Simulation summary

r2SCAN+U+rVV10 run on LiCuO2 [Fd-3m] finished: modulus of elasticity in shear = 87 GPa, Young's modulus = 217 GPa
r²SCAN run on Ag3Be8Ga2AlO14 [P-3m1] finished: modulus of elasticity in shear = 74 GPa, Young's modulus = 198 GPa
r²SCAN run on Zr5Pb10Ba6O16S10 [I4/mmm] finished: modulus of elasticity in shear = 39 GPa, Young's modulus = 101 GPa
r²SCAN run on Tc6VC [R-3] finished: modulus of elasticity in shear = 95 GPa, Young's modulus = 257 GPa
r²SCAN run on fluorite-type platinum dialuminide [Fm-3m] finished: modulus of elasticity in shear = 44.6 GPa, Young's modulus = 121 GPa
r2SCAN+rVV10 run on BeLiP [F-43m] finished: modulus of elasticity in shear = 63 GPa, Young's modulus = 150 GPa
r²SCAN run on BiIn2S4 [P4/nnc] finished: modulus of elasticity in shear = 13 GPa, Young's modulus = 33 GPa
r2SCAN+rVV10 run on TlKCs2F6 [Fm-3m] finished: modulus of elasticity in shear = 17 GPa, Young's modulus = 45 GPa
r²SCAN run on IrGaSi6 [R-3] finished: modulus of elasticity in shear = 101 GPa, Young's modulus = 243 GPa
r²SCAN run on CuLi2As [F-43m] finished: modulus of elasticity in shear = 46 GPa, Young's modulus = 112 GPa
r²SCAN run on In11Co4Ti [P2/m] finished: modulus of elasticity in shear = 45 GPa, Young's modulus = 115 GPa
r²SCAN run on OsMo4Ta3Hf4 [P4/mmm] finished: modulus of elasticity in shear = 49 GPa, Young's modulus = 137 GPa
r²SCAN run on cotunnite HfO2 [Pnma] finished: modulus of elasticity in shear = 104 GPa, Young's modulus = 275 GPa [experiment: HfO2 (P21/c): shear modulus = 109.2 GPa (powder, sonic resonance at room temperature); HfO2 (monoclinic, P21/c): Young's modulus = 240 GPa (298 K)]
r²SCAN run on BeScB2 [Cmcm] finished: modulus of elasticity in shear = 190 GPa, Young's modulus = 419 GPa
r2SCAN+rVV10 run on Al3AsSe2S [Cm] finished: modulus of elasticity in shear = 28 GPa, Young's modulus = 70 GPa
r2SCAN+rVV10 run on InCa2S3 [P-3m1] finished: modulus of elasticity in shear = 35 GPa, Young's modulus = 87 GPa